With DFT-PBEsol, we obtain for RuAl (Pm) a volume of 13.6 Å³/atom. When RuAl (Pm-3m) is measured, the volume is 13.39 Å³/atom (diffraction).
With GFN1-xTB (tight binding), we obtain for C$_7$Ge$_5$Ti$_2$ (R3m) (-2.4% biaxial strain in the (0001) plane) a volume of 11.8 Å³/atom.
With revTPSS, we obtain for SrCaPt3Zn (R3m) (at 10 GPa) a volume of 17.5 Å³/atom.
Calculations on CsKLa2O4 (P-6m2) with vdW-DF-cx yield a volume of 19.5 Å³/atom.